When YTiGe in P4/nmm is calculated with SevenNet-0 (machine-learned potential), the cell volume per atom is 21 Å^3/atom. In experiments on YTiGe (P4/nmm), the volume is 20.85 Å³/atom (diffraction).
When trigonal ordered Ta0.5Nb0.5S2 in P3m1 (4/4 SL) is calculated with rVV10, the electronic DOS in a window of about ±0.4 eV centered on the Fermi energy is 0.579 states/eV per atom.
We ran DFT-PBEsol on monoclinic BaCaPt4Bi2Sb2 in Pm (1/1 SL) and found that its formation energy per atom is -0.7 eV atom⁻¹.
We ran DFT-r2SCAN on Fe6SiGe in P-4m2 (2 + 2 superlattice) and found that its cell volume per atom is 12 Å^3/atom.